Computed values

TaNb2N3 (space group C2/m) by DFT (LDA) -> density of states within about 0.4 eV of the Fermi energy 0.388 states/eV per atom
WReTe4 (space group P-6m2) by SCAN (remark: doubtful: it includes the strain energy of another functional's geometry) -> heat of formation 0.11 eV atom⁻¹
SrAg2ZrSn2 (space group R3m) by MACE-MPA-0 (machine-learned potential) -> elastic stiffness coefficient c44 21.06 GPa
ordered In2.5Al0.5N2As (space group Cm) by DFT (PBEsol) -> lowest optical phonon frequency at Γ (imaginary shown as negative) 60.12 cm⁻¹
hexagonal close-packed lanthanum, relaxed from hcp by CHGNet 0.3.0 (machine-learned potential) -> mean atomic volume 37.7 Å³ per atom; vs experiment: La (Fm-3m): volume 37.03 Å³/atom (diffraction)
IrPd2Au3 (space group C2/m), -2.4% biaxial strain in the (100) plane, other dimensions held by DFT (PBEsol) -> average nearest-neighbor distance 2.728 Å, d_min(Au–first shell) 2.728 Å, maximum distance from Au to its first-shell neighbors 2.833 Å
Ce3ZrO8 (space group P4/mmm) by PBE+U+D3(BJ)-ATM -> mean atomic volume 12.8 Å³ per atom
Sc4InN5 (space group Immm), +1.6% biaxial strain in the (010) plane by PET-MAD-S 1.6 (machine-learned potential) -> strain energy per atom 7.060 meV/atom, mean in-plane normal stress in the tension-positive convention 5.859 GPa
ordered MgS0.5Se0.5 (space group P3m1) by mBJ -> effective mass of electrons 0.31 m0
tetragonal perovskite barium titanate, uniaxial [001] strain of -1% by DFT (PBEsol) -> cell parameter a 3.977 Å, unit-cell parameter c 4.029 Å, crystal density 6.077 g/cm³, average nearest-neighbor distance 2.094 Å, d_min(Ba–first shell) 2.786 Å, maximum distance from Ba to its first-shell neighbors 2.876 Å; vs experiment: unstrained BaTiO3 (P4mm): density 6012 kg/m³, or 6.012 g/cm³; unstrained BaTiO3 (tetragonal perovskite, P4mm): a = 3.99, c = 4.03 Å (298 K, diffraction)
TiNbS3Se (space group P3m1) by DFT (LDA) (remark: doubtful: it includes the strain energy of another functional's geometry) -> heat of formation -1.35 eV atom⁻¹
ordered Sn0.5Ge0.5 (space group P6_3mc) by DFT (r2SCAN) -> modulus of rigidity (Hill average) 36.15 GPa, VRH-averaged elastic modulus E 89.03 GPa, elastic stiffness coefficient c11 107.9 GPa, elastic stiffness coefficient c12 33.67 GPa, elastic stiffness coefficient c13 21.87 GPa, elastic stiffness coefficient c33 126.7 GPa
ScZrC2 (space group R-3m) by SevenNet-0 (machine-learned potential) -> elastic stiffness coefficient c44 129.6 GPa, Hill-averaged Poisson ratio 0.257, aggregate compressional wave velocity VP 8.499 km s⁻¹, transverse sound velocity vt of the polycrystalline aggregate 4.861 km s⁻¹, Debye temperature from elastic wave velocities 680.5 K
Ta2Re2SeTe7 (space group P3m1), at 1.5 GPa by r²SCAN+rVV10 -> cell parameter a 3.609 Å, unit-cell parameter c 26.55 Å, crystal density 9.462 g/cm³, average nearest-neighbor distance 2.702 Å, d_min(Se–first shell) 2.535 Å, maximum distance from Se to its first-shell neighbors 2.535 Å
HgFeF5 (space group C2/c) by DFT (r2SCAN) -> highest spin moment of any atom 4.250 Bohr magnetons
germanium monosulfide (GeS), two-dimensional crystal by DFT (PBEsol) -> in-plane ⟨Y2D⟩ 32.45 N/m
delafossite CuYO2 (space group R-3m), sheared by +2.25% between the [0001] and [1-100] axes by GLLB-SC -> computed minimum vertical band gap 5.339 eV
ZrSi3Ge4 (space group P3m1) by PET-OMat-S (machine-learned potential) -> lowest optical phonon frequency at Γ (imaginary shown as negative) -26.91 cm⁻¹
Mg3SSe2 (space group I-4m2) by DFT (PBEsol) -> static dielectric constant ε0 7.1
nickel (Ni) by MACE-MPA-0 (machine-learned potential) -> modulus of rigidity (Hill average) 94.92 GPa, VRH-averaged elastic modulus E 248.4 GPa, elastic stiffness coefficient c11 290.1 GPa, elastic stiffness coefficient c12 179.1 GPa, elastic stiffness coefficient c44 136.0 GPa; vs experiment: shear modulus 80 GPa, Young's modulus 210 GPa (approximate), C11 246.5 GPa (fcc), C12 147.3 GPa (cubic, single crystal, 298 K), C44 120.1 GPa (single crystal, 303 K, rectangular parallelepiped resonance)
RuCo4Si10 (space group C2/m), uniaxial [010] strain of +0.75% by DFT (PBE) -> density of states within about 0.4 eV of the Fermi energy 0.345 states/eV per atom, strain energy per atom 0.408 meV/atom, axial stress under uniaxial loading (tensile positive) 1.349 GPa
PtNiCo2 (space group P4mm), on the lattice of PtNiSi2 by DFT (PBEsol) -> magnetization M 1.15 μB/atom
ordered Si0.5Sn0.5 (space group Pm-3m) by DFT (PBE) -> density of states within about 0.2 eV of the Fermi energy 0.552 states/eV per atom, mean Fermi speed 13.15 10⁵ m/s, relative total energy (Pm phase taken as zero) 309.6 meV/atom
Zn2InGaO5 (space group P6_3/mmc), +3% biaxial strain parallel to (0001), zero out-of-plane strain by DFT (PBEsol) -> average nearest-neighbor distance 2.008 Å, d_min(Zn–first shell) 1.991 Å, maximum distance from Zn to its first-shell neighbors 2.048 Å